Simulation summary

Measurements on unstrained SiO2 (P6222) find a volume of 13.23 Å³/atom (diffraction). When SiO2 (silicon(IV) oxide) (No. 181) (biaxial ε_∥ = -0.8%, (0001) plane) is calculated with DFT-r2SCAN, the average volume per atom is 13.6 Å^3/atom.

We ran DFT (LDA) on GeSi7 (R3) and found that its average volume per atom is 17.9 Å^3/atom.